PBE predicts that SbAlNP (space group R3m) has a density of 4.269 g/cm³, a mean distance to the nearest neighbour of 2.144 Å, a lattice constant a of 3.976 Å, a lattice constant c of 16.52 Å and a mean distance from the Sb site to its 4 nearest neighbours of 2.372 Å. rigid-ion Morse (force field) predicts that ordered Ge0.25Si0.75O2 (space group P-4, #81) (+3% uniaxial strain along [100]) (remark: doubtful) has an energy relative to the unstrained cell of 6.265 meV/atom and a uniaxial stress, positive in tension of 3.732 GPa. PET-OMAD-S (machine-learned potential) predicts that chalcopyrite copper gallium telluride (space group I-42d, #122) (+1.6% biaxial strain in the (001) plane) has a lowest optical phonon at the zone centre (negative if imaginary) of 51.16 cm⁻¹. GFN1-xTB (tight binding) gives GeSi2 (space group C2/m) (+1.5% uniaxial strain along [100]) a volume of 23 Å³ per atom. When Li2PdP2O7 (Imma) is measured, the volume is 11.42 Å³/atom (diffraction). PET-OMAD-S (machine-learned potential) gives Li2PdP2O7 (space group Imma, #74) a volume of 13 Å³ per atom. LDA gives SrPbSn2O6 (space group P4/mmm) (remark: doubtful) a hole mass (harmonic mean over directions) of 1.335 m_e. In experiments on NiFe (P4/mmm), the volume is 11.49 Å³/atom (diffraction). PBE predicts that NiFe (space group C2/m, #12) has a volume of 11 Å³ per atom. SevenNet-0 (machine-learned potential) gives tetragonal strontium hafnate (space group I4/mcm, #140) a volume of 14 Å³ per atom.